DFT results

crystal & space group & system & method & volume [Å³ per atom] & measured \\
\hline
NbKF$_6$ & P4$_2$/mcm, No. 132 & - & DFT-r2SCAN & 16.7 & NbKF6 (P-4c2): volume = 16.85 Å³/atom (diffraction) \\
PbTl$_2$CsCl$_5$ & Cc, No. 9 & no spin & DFT-PBE & 37.8 & - \\
TcBr$_3$ & R$\bar{3}$, No. 148 & - & r2SCAN+rVV10 & 26.5 & TcBr3 (Pmmn): volume = 26.39 Å³/atom (149 K, diffraction) \\
Sr$_3$N$_2$Te & P4/mmm, No. 123 & - & DFT-r2SCAN & 25.4 & - \\